Calculated properties

TaSi<sub>4</sub>C<sub>3</sub>Ge<sub>2</sub> [P3m1, No. 156], P = 1 GPa
functional: GGA-PBEsol
average DOS within approximately ±0.2 eV of the Fermi level: 0.304 states/eV per atom

HfTiVN<sub>3</sub> [I4mm, No. 107], (001) in-plane biaxial strain of +1%, no out-of-plane cell relaxation
functional: optB88-vdW
average DOS within approximately ±0.2 eV of the Fermi level: 0.538 states/eV per atom

rock-salt YS
functional: r2SCAN+rVV10
average DOS within approximately ±0.2 eV of the Fermi level: 0.439 states/eV per atom
average electron speed at the Fermi level: 9.039 10⁵ m/s

face-centered cubic Pd
functional: PBE+SOC
average DOS within approximately ±0.2 eV of the Fermi level: 2.054 states/eV per atom
average electron speed at the Fermi level: 2.887 10⁵ m/s

L12 PtFe<sub>3</sub> [Pm-3m, No. 221]
functional: GGA-PBE
average DOS within approximately ±0.2 eV of the Fermi level: 1.076 states/eV per atom
average electron speed at the Fermi level: 2.928 10⁵ m/s
near-E<sub>F</sub> spin polarization: -63.84 %
highest spin magnetic moment among all atomic sites: 2.694 Bohr magnetons
experiment: ordered moment = 2.7 μB (for Fe)

Ga2NAs [R3m]
functional: r²SCAN
average DOS within approximately ±0.2 eV of the Fermi level: 0.116 states/eV per atom

Cu<sub>2</sub>Co<sub>2</sub>AsSb [P4mm, No. 99], -0.75% [110] uniaxial strain
functional: GGA-PBEsol
average DOS within approximately ±0.2 eV of the Fermi level: 0.810 states/eV per atom
highest spin magnetic moment among all atomic sites: 0.005 Bohr magnetons

IrNi<sub>3</sub>GeSi<sub>3</sub> [Pm, No. 6]
functional: r²SCAN
average DOS within approximately ±0.2 eV of the Fermi level: 0.259 states/eV per atom

Ta<sub>3</sub>Al [Pm-3n, No. 223]
functional: AM05
average DOS within approximately ±0.2 eV of the Fermi level: 1.411 states/eV per atom

In4GaAsSb4 [R-3m]
functional: AM05
average DOS within approximately ±0.2 eV of the Fermi level: 0.600 states/eV per atom

MoC [P6<sub>3</sub>/mmc, No. 194], in the MoN lattice
functional: DFT-LDA
average DOS within approximately ±0.2 eV of the Fermi level: 0.367 states/eV per atom
average electron speed at the Fermi level: 3.963 10⁵ m/s

RbCu<sub>4</sub>S<sub>3</sub> [P4/mmm, No. 123]
functional: DFT-LDA
average DOS within approximately ±0.2 eV of the Fermi level: 0.501 states/eV per atom

TiHfCN [R3m]
functional: LAK
average DOS within approximately ±0.2 eV of the Fermi level: 0.276 states/eV per atom
average electron speed at the Fermi level: 7.091 10⁵ m/s

Hf<sub>2</sub>Au [I4/mmm, No. 139], (001) biaxial strain, ε = +1.5%
functional: DFT-LDA
average DOS within approximately ±0.2 eV of the Fermi level: 0.396 states/eV per atom
average electron speed at the Fermi level: 4.579 10⁵ m/s

δ′-LiAl<sub>3</sub>, strained +6.75% in shear between [001] and [110]
functional: GGA-PBE
average DOS within approximately ±0.2 eV of the Fermi level: 0.326 states/eV per atom
strain-induced change in total energy: 9.691 meV atom⁻¹
shear stress: 2.863 GPa

D03 Fe3Ga [Fm-3m]
functional: DFT-LDA
average DOS within approximately ±0.2 eV of the Fermi level: 0.925 states/eV per atom
average electron speed at the Fermi level: 2.498 10⁵ m/s
near-E<sub>F</sub> spin polarization: -46.11 %
highest spin magnetic moment among all atomic sites: 2.431 Bohr magnetons
experiment: ordered moment = 1.5 μB (for Fe, 298 K, site A)